B20 cobalt monogermanide in No. 198 was studied in PBE, where its volume per atom equals 12 Å3/atom. B1 lead selenide was studied in LDA, where its volume per atom equals 28 Å3/atom. Experimentally, it has a volume of 28.45 Å³/atom (120 K, diffraction).